DFT results

* GaAl4Sb5 (Imm2), (100) surface, 4.4 Å film: PBEsol electron affinity χ 3.8 eV
* ZnBi2Te4 (R-3m), sheet, 2 layers: PBE electron affinity χ 4.4 eV
* (100) AgYTe₂ surface (P-42₁m), 13.8 Å film: PBEsol electron affinity χ 4.5 eV
* (11-20) SnSi₃C₂Ge₂ surface (P3m1), 7.3 Å film: PBE electron affinity χ 4.2 eV
* Zn2SSe (R3m), (11-20) surface, 5.8 Å film: HSE06@PBE electron affinity χ 3.4 eV
* zinc-blende BP (F-43m), (110) surface, 9.6 Å film: r²SCAN electron affinity χ 5.0 eV
* (100) β-Ga₂O₃ surface, 11.9 Å film: PW91 electron affinity χ 4.8 eV; vs experiment: electron affinity = 4 eV (single crystal, (100) face, photoemission spectroscopy)
* (100) gamma-P₃N₅ surface, 5.2 Å film: HSE06 electron affinity χ 6.4 eV
* ε-InSe (P-6m2), 2D sheet, 1 layer: r²SCAN electron affinity χ 4.2 eV; vs experiment: InSe (layered, R3m): electron affinity = 4.45 eV (few layers)
* Mo₂WS₆ (Cm), 2D sheet, 1 layer: PBEsol electron affinity χ 4.1 eV
* (001) NaCl-type BaO surface, 5.5 Å film: HSE06@PBE electron affinity χ 1.0 eV; vs experiment: BaO (Fm-3m): electron affinity = 1 eV
* α-quartz SiO2 (P3121), (0001) surface, 9.1 Å film: PBE electron affinity χ 4.6 eV; vs experiment: SiO2 (amorphous): electron affinity = 0.9 eV (298 K)
* Ga₃InTe₄, 2D sheet: r²SCAN electron affinity χ 3.9 eV
* (11-20) In₅N₂P₃ surface (R3m), 3.9 Å film: r²SCAN electron affinity χ 3.8 eV
* HfZrSe4 (I-4m2), (100) surface, 7.9 Å film: HSE06 (remark: doubtful: the cell's symmetry or starting geometry may have kept it from a lower structure) electron affinity χ 4.8 eV
* (110) LaSO surface (Cmce), 8.2 Å film: revPBE electron affinity χ 1.4 eV
* (001) GaLiO₂ surface (I4₁/amd), 4.3 Å film: LDA electron affinity χ 5.2 eV
* GeC (P6₃/mmc), 2D sheet, 2 layers: rSCAN electron affinity χ 3.8 eV
* GaAlN2 (P3m1), (11-20) surface, 7.9 Å film: PBE electron affinity χ 3.6 eV
* (110) zinc-blende SiSn surface, 4.3 Å film, hydrogen-capped: RPBE electron affinity χ 2.8 eV
* ZnMgSe₂, (11-20)-oriented film, about 8 Å thick: HSE06@PBE electron affinity χ 3.3 eV
* Cd2Zn3S3Te2 (R3m), (11-20) surface, 4.2 Å film: PBE electron affinity χ 3.4 eV
* In4N3Cl3 (Cm), (010) surface, 7.6 Å film: r2SCAN+rVV10 electron affinity χ 5.2 eV
* (100) β-GaAlO₃ surface, 17.7 Å film: PBEsol electron affinity χ 3.9 eV